First-principles data

rVV10 predicts that rhombohedral Se (R-3) (external pressure of 6 GPa) has a V/N of 23.0 Å^3/atom. In experiments on Se (R-3) at ambient pressure, the volume is 27.51 Å³/atom (diffraction). r²SCAN-L predicts that Sr2Ge3Al (P-6m2) has a V/N of 25.4 Å^3/atom. rVV10 predicts that InSnTe (R-3m) has a V/N of 37.6 Å^3/atom. r²SCAN gives InAsO3 (R3m) a V/N of 15.6 Å^3/atom.